DFT results

formula  space group  system  functional  remark  computed band gap [eV]  measured
ordered InP0.6As0.4(100) surface  I-4m2  6.3 Å thick layer  PBE+D3(BJ)  -  0.47  InP0.6As0.4 (alloy, F-43m): band gap 0.93 eV (film, 4 K, photoluminescence)
W5Re2  C2/m  -  PBE  -  0.00  -
LiNbO3-type TaLiO3  -  -  HSE06@PBE  -  5.65  optical gap 4.7 eV (near-stoichiometric ferroelectric TaLiO3, UV-visible-NIR absorption)
AlCuCoTi(110) surface  P4mm  6.0 Å thick layer  PBE  -  0.00  -
Sb2Se2Te  R3m  -  HSE06@PBE  doubtful: the step to a band edge, which was taken from another method's bands, may not hold here  0.21  -
γ-Sn2Bi2O7  -  -  PBE  -  2.71  Sn2Bi2O7 (phase not stated): optical gap 2.75 eV (Tauc plot, hydrothermal powder, UV-vis diffuse reflectance)
ordered Ga0.75Al0.25P0.25As0.75  Cm  -  HSE06@PBE  -  1.74  -
CdZnPF  P-6m2  -  revPBE  -  0.00  -